Simulation summary

GFN1-xTB (tight binding) gives zinc-blende boron phosphide (-1.2% biaxial strain in the (001) plane) a calculated smallest direct gap of 3.094 eV. Measurements on BP (F-43m) find a smallest direct gap of 4.25 eV (film, photo- and electroreflectance). PBE+D3(BJ) predicts that GaInNSb in No. 160 has an energy of formation of 0.1 eV/atom. DFT (r2SCAN) gives TiCu in P4/mmm (on the lattice of TiAl) (remark: doubtful) a resistivity times mean free path, ρλ (along c) of 8.937 10⁻¹⁶ Ω m². DFT-PBEsol gives rock-salt CaO in Fm-3m a density of 3.419 g/cm³, a mean distance to the nearest neighbour of 2.388 Å, a lattice constant a of 4.776 Å and a mean distance from the Ca site to its 6 nearest neighbours of 2.388 Å. In the lab, it shows a density of 3300 kg/m³ (cubic, 293 K) and a = 4.812 Å (NaCl type). hybrid DFT (HSE06) predicts that CaF2 in Fm-3m (-0.5% biaxial strain in the (001) plane) has a calculated band gap of 9.5 eV. When unstrained CaF2 (fluorite, Fm-3m) is measured, the band gap is 12.0 eV. r2SCAN+rVV10 gives In in I4/mmm (at 1 GPa) a density of states within about 0.2 eV of the Fermi level of 0.406 states/eV per atom and a mean Fermi velocity of 16.40 10⁵ m/s. DFT-PBEsol predicts that sodium indate in No. 166 (-0.75% uniaxial strain along [0001]) has a bulk modulus of 102 GPa. PBEsol0 predicts that NiHfGe in No. 216 (on the lattice of TiNiGe) has a net moment of 0.0 μB/atom.